Q: What does CHGNet 0.3.0 (machine-learned potential) give for beta-NaFeO2-type zinc germanium dinitride?
A: The volume is 11.7 Å³ per atom.
Experimentally, it has a volume of 11.40 Å³/atom (diffraction).

Task: estimate the MACE-MPA-0 (machine-learned potential) result for SrCaZrTiO6 (P42/m).
Answer: volume 13.0 Å³ per atom

Q: What does SevenNet-l3i5 (machine-learned potential) give for NbVW2 (P2/m, #10)?
A: The volume is 15.9 Å³ per atom.

Q: What does GFN1-xTB (tight binding) give for boron nitride (BN) (P-6m2, #187) (+2% biaxial strain in the (0001) plane)?
A: The volume is 9.6 Å³ per atom.
In the lab, unstrained BN (F-43m) shows a volume of 5.91 Å³/atom (diffraction).

Task: estimate the PBE+U result for Mo2WS9 (P-3m1).
Answer: volume 25.7 Å³ per atom

Q: What does PBEsol give for ordered Cd0.25Hg0.25Zn0.5S (Cm, #8)?
A: The volume is 22.1 Å³ per atom.

Task: estimate the PBEsol result for Ta8CN7 (Pm, #6) (+1.5% uniaxial strain along [100]).
Answer: volume 12.9 Å³ per atom

Q: What does PET-OMat-S (machine-learned potential) give for Hf2Ti2CrC5 (R-3m, #166) (-1% biaxial strain in the (0001) plane)?
A: The volume is 10.7 Å³ per atom.

Q: What does PET-MAD-S 1.6 (machine-learned potential) give for Ag3Cu3Bi2 (Pmm2, #25) (-1.5% biaxial strain in the (001) plane)?
A: The volume is 18.4 Å³ per atom.

Q: What does PET-OMAD-S (machine-learned potential) give for AuCuSn2 (C2/m) (-2% uniaxial strain along [001])?
A: The volume is 20.2 Å³ per atom.

Task: estimate the rev-vdW-DF2 result for ordered WSe0.75Te1.25 (P3m1, #156) (-0.8% biaxial strain in the (0001) plane).
Answer: volume 23.2 Å³ per atom

Q: What does PET-MAD-S 1.6+D3(BJ) (machine-learned potential) give for rock-salt CsCl (Fm-3m) (at 2 GPa)?
A: The volume is 37.7 Å³ per atom.
In the lab, CsCl (Fm-3m) at ambient pressure shows a volume of 43.24 Å³/atom (diffraction).

Task: estimate the PBE result for ZrTiO4 (P21/m).
Answer: volume 11.2 Å³ per atom

Q: What does GFN1-xTB (tight binding) give for W2TiMoSe8 (Pmm2, #25) (remark: doubtful: it relaxed to a cell whose proportions differ from the given one's by over 8%)?
A: The volume is 19.0 Å³ per atom.

Q: What does r2SCAN give for ZrNb5CN5 (P3m1, #156) (+2% uniaxial strain along [11-20])?
A: The volume is 11.1 Å³ per atom.

Q: What does PBEsol give for Ti6BSnSi (P-6)?
A: The volume is 15.3 Å³ per atom.

Task: estimate the PET-OMat-S (machine-learned potential) result for Y9Sc2InN12 (C2/m, #12) (+1% uniaxial strain along [001]).
Answer: volume 14.1 Å³ per atom

Task: estimate the PET-OMat-S (machine-learned potential) result for Ba2LuNbO6 (Fm-3m, #225).
Answer: volume 15.1 Å³ per atom

Task: estimate the PBE result for TmCo4C (P6/mmm, #191).
Answer: volume 11.9 Å³ per atom

Task: estimate the PBE result for CsKFe4As4 (Cmmm) (-2.25% uniaxial strain along [100]).
Answer: volume 21.0 Å³ per atom

Task: estimate the PET-OMat-S (machine-learned potential) result for K3Mo2O7Cl (P63/mmc, #194).
Answer: volume 19.4 Å³ per atom

Task: estimate the PBE result for indium mononitride (InN) (+1.5% biaxial strain in the (0001) plane).
Answer: volume 16.3 Å³ per atom
When unstrained InN (P63mc) is measured, the volume is 15.39 Å³/atom (diffraction).

Q: What does r2SCAN+rVV10 give for AlB3N4 (Imm2, #44)?
A: The volume is 9.9 Å³ per atom.

Q: What does PET-OMAD-S (machine-learned potential) give for LaAgO2 (R-3m) (at 5 GPa) (remark: doubtful: it relaxed to a cell whose proportions differ from the given one's by over 8%)?
A: The volume is 18.0 Å³ per atom.